SevenNet-0 (machine-learned potential) gives MgSnTe2 [R-3m] (at 2 GPa) a lowest optical phonon at the zone centre (negative if imaginary) of 47.62 cm⁻¹. TM gives magnesium gallium selenide (MgGa$_{2}$Se$_{4}$) [#111] a mean electron mass of 0.18 m_e. PBEsol gives O3-sodium cobalt oxide [#166] (+1% biaxial strain in the (0001) plane) a volume of 9.4 Å³/atom. r2SCAN gives MgGaAlSe$_{2}$Te$_{2}$ [#5] (remark: without LO-TO splitting) a top optical phonon of 354 cm-1. PBEsol gives BeCu$_{2}$ [#139] a phonon-limited resistivity at 300 K of 4.1 μΩ cm. r2SCAN gives Sc6In4GaSn [I4/mmm] an energy of formation of -0.56 eV/atom. HISS predicts that MgMnCo4Au2N2 [I4/mmm] has a computed band gap of 0.00 eV. PBEsol gives Nb$_{2}$Mo$_{4}$RuPt [#47] a density of states within about 0.2 eV of the Fermi level of 1.069 states/eV per atom, a shear modulus (Hill average) of 97.77 GPa, a Young's modulus (Hill average) of 261.3 GPa, a Poisson's ratio (Hill average) of 0.336, a longitudinal speed of sound in a polycrystal of 5.870 km/s and a transverse speed of sound in a polycrystal of 2.916 km/s. As measured, unstrained BiVO4 (I41/amd) has a highest zone-centre phonon of 858 cm⁻¹ (Raman). PBEsol predicts that tetragonal zircon BiVO4 [I41/amd] (+1.6% biaxial strain in the (001) plane, other dimensions held) (remark: without LO-TO splitting) has a top optical phonon of 842 cm-1. PET-OMat-S (machine-learned potential) predicts that CeFeGe$_{3}$ [#107] (at 5 GPa) (remark: without LO-TO splitting) has a top optical phonon of 337 cm-1. HSE06 predicts that MgScMoO4 [Imma] has a density of states within about 0.4 eV of the Fermi level of 0.238 states/eV per atom. mBJ gives Ba$_{2}$AlBiO$_{6}$ [#225] (remark: doubtful) a hole mass (harmonic mean over directions) of 1.246 m_e. PBEsol gives V$_{3}$Se [#223] (on the lattice of Nb3Se) (remark: without LO-TO splitting) a top optical phonon of 173 cm-1. vdW-DF2 gives Na2PtF6 [Fm-3m] a volume of 14.3 Å³/atom. PET-OMat-S (machine-learned potential) gives ordered Mg$_{0.25}$Zn$_{0.75}$ZrRh [#107] (-2.4% uniaxial strain along [001]) a volume of 17.0 Å³/atom. PBEsol+DMFT predicts that MnCoNiSn [#216] (on the lattice of MnCoNiAl) has a largest lasting moment of a d shell in the paramagnet of 3.278 μB and a largest instantaneous moment of a d shell of 3.474 μB. BLYP+U gives SrSnP$_{2}$O$_{8}$ [#12] (remark: doubtful) a hole mass (harmonic mean over directions) of 2.131 m_e. r2SCAN predicts that K2NiF4-type strontium orthotitanate (+2.25% shear strain between [001] and [110]) has a mean distance to the nearest neighbour of 2.113 Å, a shortest distance from Ti to its first shell of neighbours of 1.947 Å and a longest distance from Ti to its first shell of neighbours of 1.991 Å. PBEsol predicts that BeCu2GeS4 [I-42m] (on the lattice of BeCu2SiS4) has a computed smallest direct gap of 0.554 eV. HSE06 predicts that BaSrICl3 [R3m] has a computed band gap of 5.76 eV. PBEsol predicts that Cu$_{2}$Si [#166] has a volume of 12.7 Å³/atom. HISS predicts that LaCo$_{2}$Si [#166] has an elastic constant C13 of 77.71 GPa, an elastic constant C33 of 172.6 GPa, an elastic constant C44 of 18.98 GPa, a Poisson's ratio (Hill average) of 0.343, a longitudinal speed of sound in a polycrystal of 4.987 km/s and a transverse speed of sound in a polycrystal of 2.437 km/s. LDA gives Fe$_{2}$CoMn$_{2}$Ni [#99] (on the lattice of Fe2CoPt2Ni) a density of states within about 0.2 eV of the Fermi level of 1.846 states/eV per atom, a spin polarisation near the Fermi level of -36.02 % and a largest spin moment on one atom of 3.074 μB. HSE06 gives WRuCu$_{2}$ [#63] an energy of formation of 0.27 eV/atom. PET-OMAD-S (machine-learned potential) gives NiPd$_{3}$O$_{4}$ [#69] a bulk modulus of 176 GPa. r2SCAN+D3(BJ) predicts that rhombohedral molybdenum disulfide (+1% uniaxial strain along [1-100]) has a computed smallest direct gap of 1.752 eV. r2SCAN gives Cs$_{2}$KLuCl$_{6}$ [#225] a computed smallest direct gap of 5.972 eV. PBEsol gives Mg4ZnS5 [I-4m2] a lowest optical phonon at the zone centre (negative if imaginary) of 64.56 cm⁻¹, a mean electronic relative permittivity of 4.484, a long-wavelength refractive index (mean over directions) of 2.118 and a birefringence (extraordinary less ordinary index) of -0.026. PBEsol gives TaNb$_{5}$C$_{3}$ [#8] a density of states within about 0.4 eV of the Fermi level of 0.472 states/eV per atom, a shear modulus (Hill average) of 133.4 GPa, a Young's modulus (Hill average) of 342.1 GPa, a highest zone-centre vibration of the computed cell of 675.5 cm⁻¹, an energy of mixing from Nb2C and Ta2C in the P-31m structure of -1.399 meV/atom and a Poisson's ratio (Hill average) of 0.282. LDA predicts that IrGa$_{2}$ [#225] has a computed band gap of 0.00 eV. PBEsol gives zincblende mercury telluride (+1% uniaxial strain along [111]) an energy relative to the unstrained cell of 0.555 meV/atom and a uniaxial stress, positive in tension of 0.530 GPa. HSE06 gives V$_{4}$AuGa [#65] (remark: without LO-TO splitting) a top optical phonon of 314 cm-1.